{"compound": "Bi2Sb4Te9", "system": "two-dimensional structure, +2% in-plane biaxial strain", "method": "HSE06@PBE", "electron affinity χ [eV]": 4.54}
{"compound": "Ge2Sb2Se5", "space_group": "Cm, no. 8", "method": "r²SCAN", "remark": "doubtful: the gap is so narrow that the bands may be crossed or inverted", "theoretical minimum direct band gap [eV]": 0.310}
{"compound": "GeY2Sb2Te7", "space_group": "P3m1", "system": "-3% biaxial strain in the (0001) plane", "method": "rev-vdW-DF2", "ΔE vs. the undeformed cell [meV per atom]": 13.78, "mean in-plane normal stress in the tension-positive convention [GPa]": -2.386}
{"compound": "InSb3S6", "system": "two-dimensional structure", "method": "HSE06@PBE", "theoretical minimum direct band gap [eV]": 1.695}
{"compound": "Fe2SeTe", "space_group": "P4/nmm", "system": "+3% uniaxial strain along [110], other dimensions held", "method": "PBE+D3(BJ)", "total magnetic moment per atom [μB/atom]": 0.93}
{"compound": "Cd2SSe", "system": "two-dimensional structure", "method": "WC", "remark": "without LO-TO splitting", "ω_max(Γ) [cm-1]": 231}
{"compound": "C", "space_group": "Fd-3m, no. 227", "system": "+1.5% [001] uniaxial strain", "method": "GGA-PBE", "low-frequency dielectric constant": 5.9, "experimental value": "unstrained C (diamond, Fd-3m): static permittivity 5.7 (CVD)"}
{"compound": "Ni6Sn2BiSb", "space_group": "Pmm2, no. 25", "method": "r²SCAN", "E_form [eV/atom]": -0.04}
{"compound": "SiO2", "space_group": "P6422", "method": "DFT-LDA", "theoretical minimum direct band gap [eV]": 5.599, "experimental value": "SiO2 (P42/mnm): optical gap 8.75 eV (single crystal, 290 K, optical absorption threshold)"}
{"compound": "NaSnN", "space_group": "P63mc", "method": "PET-MAD-S 1.6 (machine-learned potential)", "cell volume per atom [Å^3/atom]": 17.6, "experimental value": "volume 17.44 Å³/atom (220 K, diffraction)"}
{"compound": "LiGaO2", "space_group": "P6_3/mmc, no. 194", "method": "PET-MAD-S 1.6 (machine-learned potential)", "cell volume per atom [Å^3/atom]": 10.7, "experimental value": "LiGaO2 (Pna21): volume 10.75 Å³/atom (diffraction)"}
{"compound": "SnSiO4", "space_group": "P321, no. 150", "method": "DFT-LDA", "cell volume per atom [Å^3/atom]": 19.2}
{"compound": "CuAu-I ordered InGaAs2", "space_group": "P-4m2, no. 115", "method": "SevenNet-0 (machine-learned potential)", "minimum optical phonon frequency ω_min at the Γ point (imaginary modes negative) [cm-1]": 69.01}
{"compound": "AgTe", "space_group": "F-43m, no. 216", "method": "DFT-LDA", "cell volume per atom [Å^3/atom]": 28.9, "experimental value": "AgTe (Pnma): volume 25.74 Å³/atom (diffraction)"}
{"compound": "K2SeBr6", "space_group": "Fm-3m", "method": "HSE06@PBE", "theoretical E_g [eV]": 2.23}
{"compound": "CuAlNF", "space_group": "P3m1", "method": "WC", "E_form [eV/atom]": -1.39}
{"compound": "Si5GeN8", "space_group": "Pm, no. 6", "system": "under biaxial strain of -2.4% in the (100) plane", "method": "GGA-PBEsol", "remark": "doubtful", "reciprocal of the direction-averaged inverse hole effective mass [m_e]": 1.237, "ΔE vs. the undeformed cell [meV per atom]": 18.28}
{"compound": "ZrWC2", "space_group": "Pmm2, no. 25", "system": "-1% [001] uniaxial strain", "method": "MACE-MPA-0 (machine-learned potential)", "ΔE vs. the undeformed cell [meV per atom]": 1.379, "uniaxial stress σ (positive in tension) [GPa]": -3.817}
{"compound": "wurtzite InBi", "method": "GGA-PBE", "remark": "without LO-TO splitting", "ω_max(Γ) [cm-1]": 138}
{"compound": "YIn2AlN4", "space_group": "I-4m2, no. 119", "method": "PET-OMAD-S (machine-learned potential)", "remark": "without LO-TO splitting", "ω_max(Γ) [cm-1]": 570}
{"compound": "Mg2Bi", "space_group": "P6/mmm, no. 191", "method": "DFT-LDA", "near-Fermi-level density of states (DOS, window half-width ≈ 0.2 eV) [states/eV per atom]": 0.484, "mean Fermi speed [10⁵ m/s]": 9.603}
{"compound": "In2Ga6Te3Se5", "space_group": "P3m1", "system": "+2.4% shear strain between [1-100] and [0001]", "method": "SevenNet-0+D3(BJ) (machine-learned potential)", "ΔE vs. the undeformed cell [meV per atom]": 0.294, "shear stress [GPa]": 0.138}
{"compound": "ZnSnO3", "space_group": "R32, no. 155", "system": "under biaxial strain of +1.2% in the (0001) plane", "method": "GGA-PBE", "cell volume per atom [Å^3/atom]": 12.1}
{"compound": "NbSnS4", "space_group": "P-3m1, no. 164", "method": "optB88-vdW", "near-Fermi-level density of states (DOS, window half-width ≈ 0.2 eV) [states/eV per atom]": 0.414}